Mn2SiO4 (Pnma, #62) / r²SCAN / maximum local magnetic moment: 4.21 μ_B / magnetic polarization J: 0.00 T / energy advantage of parallel spin alignment over the best alternative arrangement: -38 meV per magnetic atom; vs experimental value: ordered moment 2.56 μB (tephroite, single crystal, for Mn, 20 K, M1 site, antiferromagnetic component, in applied magnetic field, polarized neutron diffraction)
TaHfTeI7 (P2, #3) / r²SCAN+D4 / heat of formation: -0.7 eV atom⁻¹
AlBiO3 (Cm, #8) / G0W0 with the Wannier-Mott model (from r²SCAN) / lowest direct exciton energy (G0W0+BSE): 3.99 eV
VTi3C3N (Pm-3m, #221) / r²SCAN / density: 5.28 g cm⁻³ / E_compound − E_competing phases: 21 meV/atom / cohesive energy: 6.93 eV atom⁻¹ / DOS at EF: 0.35 per eV per atom
LiAgCoF6 (P42nm) / r²SCANh / atomic volume: 12 Å^3/atom
TaTl3O4 (Imm2, #44) / HSE06 / theoretical min. direct gap: 3.97 eV / density: 7.85 g cm⁻³ / E_compound − E_competing phases: 21 meV/atom
Mo2MnO4 (Fd-3m, #227) / r²SCAN+U+rVV10 / density: 5.92 g cm⁻³
Na2LiBi (P63/mmc) / the RPA on formation and cohesion (on PBEsol's orbitals) / atomisation energy per atom within the random phase approximation (RPA): 2.04 eV atom⁻¹ / formation energy E_f at the RPA level: -0.54 eV atom⁻¹
LiOH (Cc, #9) / r²SCAN+rVV10 / magnetic moment: 0.0 Bohr magnetons per atom
monoclinic GeAs / HSE06 / theoretical min. direct gap: 0.95 eV; vs experimental value: band gap 0.8 eV (monoclinic layered, single crystal, 77 K, scanning tunnelling spectroscopy)
AlPO4 (Cmcm, #63) / the RPA on formation and cohesion (on PBEsol's orbitals) / formation energy E_f at the RPA level: -2.77 eV atom⁻¹ / atomisation energy per atom within the random phase approximation (RPA): 5.47 eV atom⁻¹; vs experimental value: AlPO4 (berlinite, P3121): formation enthalpy -1692 kJ/mol (298 K)
CaGeO3 (R-3, #148) / HSE06 / magnetic moment: 0.0 Bohr magnetons per atom